Simulation summary

Crystal	Symmetry	Case	Functional	Remark	Result	measured
ZrCoSi	Pnma	-	DFT-r2SCAN	-	energy of formation -0.81 eV/atom	-
Ti4ZnN2	Cmcm	(130) surface	DFT-r2SCAN	-	adsorption energy of whole NH3 in r2SCAN -1.13 eV	-
CuCd2AlSe4	I-4, #82	-	an optimally tuned hybrid (PBE-based)	-	tuned share of exact exchange at short range 34.8 %; spread of the Wannier function that it's tuned on 2.80 Å²	-
BaB2Se6	Cmce	-	DFT-r2SCAN	-	density 4.55 g/cm³; energy above competing phases 4 meV/atom; cohesive energy 3.98 eV/atom	-
Pd2Se(211) surface	Pnma, #62	-	r²SCAN+rVV10	-	surface energy 0.83 J/m2	-
K2RuO4	Pnma, #62	-	DFT-HSE06	-	calculated least direct gap 2.66 eV	-
La3Ga5O12	Ia-3d, #230	Pd-for-Ga substitution (Pd_Ga)	the study of a defect (r²SCAN, against HSE06's band edges)	-	defect's formation energy in mid-gap, under the growth that favours it 0.93 eV; defect's formation energy in mid-gap on its cheapest site, under the growth that favours it 0.93 eV	-
NbO	Pm-3m	(100) surface	RPBE	-	adsorption energy of H by RPBE -0.463 eV	-
AgC4N3	Ima2, #46	-	r²SCAN+rVV10	-	shear modulus 4 GPa; Young's modulus 12 GPa	-
MgPdIn3	C2/m	(001) surface	RPBE	relaxed again to a volume 9% larger than its try's	adsorption energy of N by RPBE 1.11 eV	-
Ca3SbBO3	P63/mmc, #194	-	DFT-r2SCAN	-	volume 18.2 Å³/atom	-
Ta5Mo11	P4/mmm, #123	-	DFT-r2SCAN	-	energy of formation -0.17 eV/atom	-
HgInAsSe	R3m, #160	-	DFT-r2SCAN	-	net moment 0.00 μB/atom	-
Ag2CuSbSe4	I-4, #82	-	DFT-HSE06	-	calculated band gap 0.28 eV	-
BaSbBr	P21/m	-	r²SCAN+rVV10	-	volume 33.8 Å³/atom	-
CdZn2S3(100) surface	Cmc21, #36	-	DFT-r2SCAN	-	ionization energy 6.53 eV	-
Zr4WMo7O32	P1, #1	-	r²SCANh	-	calculated band gap 4.23 eV	-
gamma-Ca2GeO4	-	-	r²SCAN+rVV10	-	bulk modulus 96 GPa	-
PdTi15S32	R3m, #160	-	DFT-HSE06	-	calculated band gap 0.59 eV	-
Sc2PdIn	P4/mmm, #123	-	DFT-r2SCAN	-	elongation of the equilibrium shape 1; flatness of the equilibrium shape 1.032; mean surface energy of the equilibrium shape 1.17 J/m²; formation energy of a 5 nm particle -0.536 eV per atom; sphericity of the equilibrium shape 0.93	-
RbCuO2	Cmcm	-	DFT-HSE06	-	net moment 0.00 μB/atom	-
Lu4Ni2PbGe4(100) surface	C2/m, #12	alternative termination, non-spin-polarized	DFT-r2SCAN	-	surface energy 1.03 J/m2	-
AgCu7Ga8O16	C2/m, #12	-	r²SCANh	-	calculated band gap with spin-orbit coupling 2.08 eV; density 6.48 g/cm³; energy above competing phases 15 meV/atom	-
Ba2NiRh	R3m, #160	-	DFT-r2SCAN	-	energy of formation -0.18 eV/atom	-
zinc-blende BeSe	F-43m, #216	-	DFT-r2SCAN	-	electronic permittivity by r2SCAN 5.57	electronic permittivity = 6.1
ZrTiN(102) surface	Pmmn, #59	-	DFT-r2SCAN	-	work function 3.56 eV	-
PrRhIn2(170) surface	Cmcm, #63	-	DFT-r2SCAN	-	work function 3.48 eV	-
NaAlSe2	I-42d	-	r²SCAN+rVV10	-	binding energy of a hydrogen-like donor 65.8 meV; orbital radius of a hydrogen-like donor 14.6 Å; static permittivity that screens a point charge 7.6	-
ZrTa24W7	Fm-3m, #225	-	DFT-r2SCAN	-	volume 17.6 Å³/atom	-
NiAs-type TiSb	-	-	DFT-r2SCAN	the magnetic order is undecided	net moment 0.00 μB/atom	-
Hf3Al3C5	P63/mmc, #194	-	DFT-PBEsol	-	calculated band gap 0.00 eV	-
Ga7AlAs8	F-43m	-	G0W0 with spin-orbit coupling	-	calculated band gap 1.45 eV	-